DFT results

HSE06 hybrid DFT gives SrBe2PAs (I4mm) a calculated minimum direct band gap of 1.395 eV and a directional harmonic mean hole mass ⟨1/mh*⟩⁻¹ of 0.239 m₀.
GGA-PBEsol predicts that ordered Al0.75In0.25As (P-43m, cubic) (pressure: 3 GPa) has a calculated minimum direct band gap of 1.450 eV.
HISS gives Sn3GeSi (R3m) a calculated minimum direct band gap of 0.284 eV.
HSE06 hybrid DFT predicts that wurtzite ZnO (P6_3mc, hexagonal) (strained +5.4% in shear between [1-100] and [11-20]) has a calculated minimum direct band gap of 2.428 eV. Measurements on unstrained ZnO (P63mc) find a band gap of 3.44 eV.
HSE06 hybrid DFT predicts that Mg2VN3 (C2/c, monoclinic) (same cell size and shape as Mg2TaN3) has a calculated minimum direct band gap of 1.782 eV.
r2SCAN+D3(BJ)-ATM predicts that Sb4O7 (P-1, triclinic) has a calculated minimum direct band gap of 3.184 eV.
TASK gives Ca2AgSb (Fm-3m) a calculated minimum direct band gap of 0.274 eV.
DFT-LDA predicts that CaGa2O4 (Fd-3m) has a calculated minimum direct band gap of 3.084 eV.
HSE06 hybrid DFT predicts that SrLuAuS3 (Cmcm) has a calculated minimum direct band gap of 2.615 eV.
HSE06 hybrid DFT predicts that GaAl3P2As2 (Pmm2) has a calculated minimum direct band gap of 2.122 eV.
HSE06 hybrid DFT gives ordered In0.75Al0.25P (R3m, rhombohedral) (strained +1.5% in shear between [11-20] and [0001]) a calculated minimum direct band gap of 1.898 eV. Experimentally, In0.75Al0.25P (alloy, P63mc) has a band gap of 2.05 eV (nanostructure, 300 K, cathodoluminescence).
HSE06 hybrid DFT predicts that Si2Ge3C (Imm2) (+0.5% biaxial strain in the (001) plane) (remark: doubtful) has a calculated minimum direct band gap of 0.628 eV.
r2SCAN meta-GGA gives Mg2Pb2SnS5 (R3m, rhombohedral) a calculated minimum direct band gap of 1.103 eV.
DD-r2SCANH predicts that Rb2TiCl2I4 (C2/m, monoclinic) has a calculated minimum direct band gap of 2.732 eV.
evGW0@r2SCAN gives 2H-WSe2 (P63/mmc) a calculated minimum direct band gap of 2.024 eV. Experimentally, it has a smallest direct gap of 1.78 eV (2H, single crystal, 117 K, A exciton series limit, n = 2 to 5, thickness above 200 nm, exciton absorption series).
HSE06 hybrid DFT gives CuCd2GaSe4 (I-4, tetragonal) (under biaxial strain of -2.4% in the (110) plane) a calculated minimum direct band gap of 1.207 eV, a strain-induced change in total energy of 8.888 meV per atom and a direction-averaged in-plane stress σip (positive for tension) of -2.353 GPa.